Computed values

| crystal | space group | method | remark | result | observed |
|---|---|---|---|---|---|
| SrFeAlTiN2 | P21/m | PBEsol | the magnetic order is undecided | largest local moment 1.52 μB; saturation magnetisation μ_0M_s 0.00 T; magnitude of the spin polarisation P at the Fermi energy 0.00 %; energetic preference for ferromagnetism over the lowest-lying alternative ordering -4 meV per magnetic atom | - |
| monoclinic Ir2 O7 Sn1 | C2/c | HSE06+D3 | the magnetic order is undecided | largest local moment 0.45 μB; saturation magnetisation μ_0M_s 0.00 T | - |
| orthorhombic Ge2 O6 Tc1 | Pbcn | r2SCAN | - | largest local moment 1.60 μB; saturation magnetisation μ_0M_s 0.00 T; energetic preference for ferromagnetism over the lowest-lying alternative ordering -118 meV per magnetic atom | - |
| monoclinic Cr1 F7 Mo1 | C2 | r²SCAN+U+rVV10 | - | largest local moment 2.40 μB; saturation magnetisation μ_0M_s 0.00 T; energetic preference for ferromagnetism over the lowest-lying alternative ordering -6 meV per magnetic atom | - |
| tetragonal Ca2 Cu1 Fe1 O3 S1 | P4/nmm | r2SCAN | - | largest local moment 3.59 μB; saturation magnetisation μ_0M_s 0.00 T; energetic preference for ferromagnetism over the lowest-lying alternative ordering -283 meV per magnetic atom | Ca2 Cu1 Fe1 O3 S1 (P-42m): ordered moment 3.78 μB (for Fe, 8 K, neutron powder diffraction) |
| Co10GeB3 | Fm-3m | r2SCAN | - | largest local moment 1.65 μB; saturation magnetisation μ_0M_s 0.99 T; magnitude of the spin polarisation P at the Fermi energy 73 %; energetic preference for ferromagnetism over the lowest-lying alternative ordering 54 meV per magnetic atom | - |
| rhombohedral Mg1 Ni1 O2 | R-3m | r²SCAN+U | - | largest local moment 1.69 μB; saturation magnetisation μ_0M_s 0.00 T; energetic preference for ferromagnetism over the lowest-lying alternative ordering -3 meV per magnetic atom | - |
| tetragonal Ge1 Mn9 Nb5 Sn4 Ti1 | I-4 | r2SCAN | - | largest local moment 3.44 μB; saturation magnetisation μ_0M_s 0.91 T; magnitude of the spin polarisation P at the Fermi energy 17 %; energetic preference for ferromagnetism over the lowest-lying alternative ordering 68 meV per magnetic atom | - |
| tetragonal Co8 Cu9 Se16 | I-42m | r2SCAN | the magnetic order is undecided | largest local moment 2.28 μB; saturation magnetisation μ_0M_s 0.12 T; magnitude of the spin polarisation P at the Fermi energy 27 %; energetic preference for ferromagnetism over the lowest-lying alternative ordering -136 meV per magnetic atom | - |
| triclinic Cl7 Fr1 W1 | P1 | r2SCAN | the magnetic order is undecided | largest local moment 0.58 μB; saturation magnetisation μ_0M_s 0.00 T; energetic preference for ferromagnetism over the lowest-lying alternative ordering -1 meV per magnetic atom | - |
| hexagonal Ca1 Mn3 Pt2 | P6/mmm | r2SCAN | - | largest local moment 3.97 μB; saturation magnetisation μ_0M_s 0.00 T; magnitude of the spin polarisation P at the Fermi energy 0.00 %; energetic preference for ferromagnetism over the lowest-lying alternative ordering -136.8 meV per magnetic atom | - |
| monoclinic Co1 O4 Ta1 | P2_1/c | r²SCAN+U+rVV10 | - | largest local moment 2.97 μB; saturation magnetisation μ_0M_s 0.00 T; energetic preference for ferromagnetism over the lowest-lying alternative ordering -86.9 meV per magnetic atom | - |